First-principles data

Within PBEsol, PbZn$_4$S$_3$Se$_2$ in R3m (remark: without LO-TO splitting) is found to have a highest zone-center phonon frequency of 331 cm-1.
Within r²SCAN, intermetallic Pt$_7$Ni in I4/mmm (remark: not the ground state) is found to have a net magnetic moment of 0.0 μB/atom.
intermetallic Cd$_5$Cu in Cmmm was studied in r²SCAN (remark: doubtful: the k-mesh, or the interpolation on it, may be too coarse), where its density of states within about 0.2 eV of the Fermi level equals 0.343 states/eV per atom.
BaSrCa$_2$P$_2$O in I4mm was studied in MACE-MPA-0+D3(BJ) (machine-learned potential), where its lowest optical phonon at the zone centre (negative if imaginary) equals 78.35 cm⁻¹.
Within PBEsol, intermetallic RuIn$_2$ in P4/mmm is found to have a formation energy of -0.1 eV/atom.
Within PBEsol, As$_2$S$_2$Se in Immm is found to have a formation energy of 0.0 eV/atom.
Within MS1, PdNi6Ag2In3 in P3m1 is found to have a density of states within about 0.4 eV of the Fermi level of 0.775 states/eV per atom.
C$_{12}$H$_{24}$MnN$_6$O$_2$S$_4$ in P2$_1$/c was studied in r²SCAN+rVV10, where its volume equals 10 Å³/atom. As measured, it has a volume of 10.80 Å³/atom (200 K, diffraction).
Within SevenNet-l3i5 (machine-learned potential), Cd$_4$ZnSeTe$_4$ in R3m is found to have a formation energy of -0.5 eV/atom.
Within PBEsol, V4InAlC2 in P-6m2 (at 6 GPa) is found to have a calculated band gap of 0.0 eV.
C$_3$H$_5$N$_9$ in P$\bar{1}$ (at 1.5 GPa) was studied in HSE06+D3, where its calculated band gap equals 4.5 eV.
rammelsbergite (NiAs2) in Pnnm was studied in r²SCAN, where its longest distance from Ni to its first shell of neighbours equals 2.385 Å.
Within HSE06+D3, N in R-3c (at 2 GPa) (remark: doubtful: the pseudopotential, basis or grid may have caused an error) is found to have a volume of 17 Å³/atom.
intermetallic BaAg$_2$ in P6/mmm was studied in PBEsol, where its elastic Debye temperature equals 170.2 K.
Within HSE06, the calcium vanadium oxide Ca$_2$VO$_4$ in I4/mmm is found to have a net magnetic moment of 0.1 μB/atom.
Within PBEsol, Mn$_3$GeTe$_4$ in I$\bar{4}$2m (using the Cu$_3$GeTe$_4$ cell parameters) is found to have a density of states within about 0.2 eV of the Fermi level of 0.833 states/eV per atom, a spin polarisation near the Fermi level of -66.01 % and a largest spin moment on one atom of 3.757 μB.